Calculated properties

DFT-HSE06 run on In₄GaP₃Sb₂ (No. 44) finished: length of lattice vector a = 4.282 Å, b-axis lattice constant = 4.301 Å, c lattice constant = 30.42 Å, ρ = 5.130 g/cm³, mean nearest-neighbour distance = 2.603 Å, average distance d_avg from Ga to the 4 nearest atoms = 2.559 Å
DFT-PBEsol run on HfCoSn (P-62c) finished: length of lattice vector a = 7.029 Å, c lattice constant = 7.054 Å; vs experimental value: a = 7.131, c = 7.054 Å (single crystal, single-crystal X-ray diffraction)
DFT-r2SCAN run on Hf₂MoGa₅ (No. 139) finished: length of lattice vector a = 5.717 Å, c lattice constant = 8.109 Å
DFT-r2SCAN run on Ag2CdSiSe2Te2 (Fmm2), Bi substituting for Te, 1 in 8 finished: length of lattice vector a = 8.352 Å, b-axis lattice constant = 8.807 Å, c lattice constant = 12.44 Å, average distance from the dopant site to its 4 nearest neighbors = 2.790 Å, relative change in volume per atom = 0.078 %
DFT-r2SCAN run on Mo3Zn (Pm-3n), W substituting for Mo, 1 in 24 finished: length of lattice vector a = 4.931 Å, average distance from the dopant site to its 14 nearest neighbors = 2.863 Å, relative change in volume per atom = 0.076 %
DFT-r2SCAN run on Cd₄HgSeTe₄ (No. 1), Cu_Cd (site 4 of 4), 1 in every 12 substituted finished: length of lattice vector a = 4.540 Å, b-axis lattice constant = 6.408 Å, c lattice constant = 12.04 Å, average distance from the dopant site to its 4 nearest neighbors = 2.576 Å, relative change in volume per atom = -2.405 %
DFT-r2SCAN run on RaHfO₃ (No. 221), Sr_Ra, 1 in every 8 substituted finished: length of lattice vector a = 4.193 Å, average distance from the dopant site to its 12 nearest neighbors = 2.923 Å, relative change in volume per atom = -0.900 %
DFT-r2SCAN run on Cd₃HgS₂Te₂ (No. 38) finished: length of lattice vector a = 4.420 Å, b-axis lattice constant = 8.828 Å, c lattice constant = 12.37 Å
DFT-r2SCAN run on L12 TaRh₃ finished: length of lattice vector a = 3.870 Å; vs experimental value: a = 3.86 Å
DFT-r2SCAN run on BaSrGeS₄ (No. 11), B_Ge, x_B = 12.5% finished: length of lattice vector a = 6.768 Å, b-axis lattice constant = 6.696 Å, c lattice constant = 8.594 Å, average distance from the dopant site to its 4 nearest neighbors = 1.963 Å, relative change in volume per atom = -1.559 %
DFT-HSE06 run on Ag₃PS₄ (No. 31), vanadium replacing P, 1 in every 4 substituted finished: length of lattice vector a = 7.763 Å, b-axis lattice constant = 6.877 Å, c lattice constant = 6.629 Å, average distance from the dopant site to its 4 nearest neighbors = 2.148 Å, relative change in volume per atom = 0.583 %
DFT-r2SCAN run on Ba₂Pt₅Ga₄ (No. 69), Cd_Ga, 1 in every 12 substituted finished: length of lattice vector a = 5.800 Å, b-axis lattice constant = 10.27 Å, c lattice constant = 15.39 Å, average distance from the dopant site to its 5 nearest neighbors = 2.735 Å, relative change in volume per atom = 0.883 %
r2SCAN+D3(BJ) run on Sn7ZnO8 (Amm2), Pb substituting for Sn (site 2 of 5), 1 in 14 finished: length of lattice vector a = 3.814 Å, b-axis lattice constant = 7.588 Å, c lattice constant = 19.23 Å, average distance from the dopant site to its 4 nearest neighbors = 2.349 Å, relative change in volume per atom = 1.339 %
DFT-r2SCAN run on CsCd₄P₃ (No. 123) finished: length of lattice vector a = 4.441 Å, c lattice constant = 10.70 Å
DFT-r2SCAN run on Ca₂Ni₃AlSi₄ (No. 115), Sn_Al, 1 in every 4 substituted finished: length of lattice vector a = 3.959 Å, c lattice constant = 10.06 Å, average distance from the dopant site to its 8 nearest neighbors = 2.724 Å, relative change in volume per atom = 1.221 %
DFT-r2SCAN run on In₄Ga₄P₃As₅ (No. 6) finished: length of lattice vector a = 9.751 Å, b-axis lattice constant = 4.080 Å, c lattice constant = 9.845 Å
DFT-r2SCAN run on ScRhIn₅ (No. 123) finished: length of lattice vector a = 4.564 Å, c lattice constant = 7.320 Å
r2SCAN+rVV10 run on VHf2Se6 (P-31m) finished: length of lattice vector a = 6.336 Å, c lattice constant = 6.128 Å, ρ = 6.873 g/cm³, mean nearest-neighbour distance = 2.581 Å, average distance d_avg from Se to the 3 nearest atoms = 2.619 Å
DFT-r2SCAN run on Y₆Zn₅Sn (No. 12) finished: length of lattice vector a = 8.813 Å, b-axis lattice constant = 15.30 Å, c lattice constant = 5.089 Å
DFT-HSE06 run on tetragonal GeO₂, Se_Ge, 1 in every 16 substituted finished: length of lattice vector a = 4.427 Å, c lattice constant = 2.881 Å, average distance from the dopant site to its 6 nearest neighbors = 1.984 Å, relative change in volume per atom = 1.521 %
DFT-r2SCAN run on Ni₂Ge (No. 194), Al_Ni (14-fold site), x_Al = 4.17% finished: length of lattice vector a = 3.997 Å, c lattice constant = 5.038 Å, average distance from the dopant site to its 14 nearest neighbors = 2.617 Å, relative change in volume per atom = 0.972 %
DFT-r2SCAN run on Zr₂TaS₆, 2D sheet finished: length of lattice vector a = 3.572 Å, b-axis lattice constant = 18.64 Å, height difference Δz between the highest and lowest atoms = 2.986 Å
DFT-r2SCAN run on Ca₄NiO₆ (No. 167), Sc_Ca (8-fold site), x_Sc = 12.5% finished: length of lattice vector a = 9.068 Å, c lattice constant = 11.01 Å, average distance from the dopant site to its 8 nearest neighbors = 2.345 Å, relative change in volume per atom = -1.685 %
DFT-r2SCAN run on Mg₃Sc₃CuGe₂ (No. 189) finished: length of lattice vector a = 6.971 Å, c lattice constant = 4.050 Å, ρ = 4.059 g/cm³, mean nearest-neighbour distance = 2.740 Å, minimum nearest-neighbour distance = 2.644 Å
DFT-r2SCAN run on VCoNi3Si7 (Amm2), Ga substituting for Si (site 3 of 5), 1 in 14 finished: length of lattice vector a = 3.772 Å, b-axis lattice constant = 7.661 Å, c lattice constant = 10.83 Å, average distance from the dopant site to its 4 nearest neighbors = 2.379 Å, relative change in volume per atom = 0.848 %
DFT-r2SCAN run on TaNb₂W₂Mo (No. 38) finished: length of lattice vector a = 3.209 Å, b-axis lattice constant = 4.532 Å, c lattice constant = 13.82 Å, ρ = 13.72 g/cm³, mean nearest-neighbour distance = 2.759 Å, minimum nearest-neighbour distance = 2.726 Å
DFT-r2SCAN run on Ba₂SrMg (No. 123), Ca_Mg, 1 in every 8 substituted finished: length of lattice vector a = 4.427 Å, c lattice constant = 10.74 Å, average distance from the dopant site to its 8 nearest neighbors = 3.936 Å, relative change in volume per atom = 0.931 %
DFT-r2SCAN run on double perovskite Sr2AlTaO6 (Fm-3m), Ir substituting for Al, 1 in 4 finished: length of lattice vector a = 7.839 Å, average distance from the dopant site to its 6 nearest neighbors = 1.990 Å, relative change in volume per atom = 2.003 %
DFT-r2SCAN run on Ti₄Co₇Ge₆ (No. 229), Nb_Ti, 1 in every 8 substituted finished: length of lattice vector a = 7.602 Å, average distance from the dopant site to its 12 nearest neighbors = 2.725 Å, relative change in volume per atom = 0.439 %
DFT-PBEsol run on L12 ZrAl3 (Pm-3m) finished: length of lattice vector a = 4.071 Å, ρ = 4.238 g/cm³, mean nearest-neighbour distance = 2.878 Å, minimum nearest-neighbour distance = 2.878 Å; vs experimental value: a = 4.073 Å (L1_2, metastable cubic phase); ZrAl3 (tetragonal, I4/mmm): density 4.1 g/cm³
DFT-r2SCAN run on Ta₇Nb₇V₇C₁₃P (No. 146) finished: length of lattice vector a = 8.269 Å, c lattice constant = 21.71 Å
DFT-r2SCAN run on rock-salt SnSe (Fm-3m), Cu substituting for Sn, 1 in 16 (remark: doubtful: the cells may differ in a second way, such as a distortion that only some of them made, so their differences needn't come from the stated change) finished: length of lattice vector a = 6.042 Å, average distance from the dopant site to its 6 nearest neighbors = 2.944 Å, relative change in volume per atom = 0.732 %